DFT results

Task: estimate the r2SCAN+D4 result for diarsenic trioxide [P21].
Answer: calculated E_gap 3.83 eV
As measured, As2O3 (phase not stated) has a band gap of 4.0 eV (approximate value).

Task: estimate the r²SCAN result for the V_O^0 defect in spinel cadmium indium oxide [Fd-3m] (O-rich).
Answer: formation energy E_f 4.00 eV

Q: What does r²SCAN give for double perovskite Ba2MgUO6 (element: O, face: (1 0 0))?
A: The energy to create one oxygen vacancy on a crystal facet is 4.21 eV.

Task: estimate the r2SCAN+rVV10 result for Sc2Ti2O7 [C2/m].
Answer: V/N 13.0 Å3/atom

Task: estimate the r²SCAN result for GaAl2P3 [Cc].
Answer: mass density 2.93 g/cm³, E_hull (compound itself excluded from the hull) 3 meV atom⁻¹ and E_coh 4.04 eV/atom

Q: What does r²SCAN give for lanthanum disilicide [P6/mmm]?
A: The V/N is 21.7 Å3/atom.

Q: What does r²SCAN give for the (10-11) face of Co3Te8 [R-3]?
A: The specific surface energy is 0.40 J m⁻².

Task: estimate the the study of adsorption in HSE06 (starting from r2SCAN's structures) result for the (100) face of cubic double perovskite Ba2CaMoO6.
Answer: CO adsorption energy (HSE06) -0.22 eV

Task: estimate the r2SCAN+rVV10 result for La4Bi2O [P4/nmm].
Answer: elongation of the Wulff polyhedron 1, flatness of the equilibrium crystal habit 1.27, area fraction of the dominant facet family in the Wulff shape 30 %, Wulff-shape surface energy Σγ_hkl A_hkl/ΣA_hkl 0.81 J m⁻², ΔEf (5 nm particle) -1.445 eV/atom and Wulff shape sphericity Ψ 0.92

Q: What does r²SCAN give for the (411) face of FePt8 [I4/mmm]?
A: The electron work function is 5.39 eV.

Task: estimate the r²SCAN result for monoclinic silicon monoarsenide.
Answer: calculated minimum direct band gap 1.62 eV
Measurements on it find a band gap of 1.45 eV (powder, diffuse reflectance).

Q: What does r2SCAN+rVV10 give for the (110) face of TiSn2O6 [P-421m]?
A: The ionisation potential from a semi-local functional is 7.77 eV and the electron affinity at the semilocal level is 5.21 eV.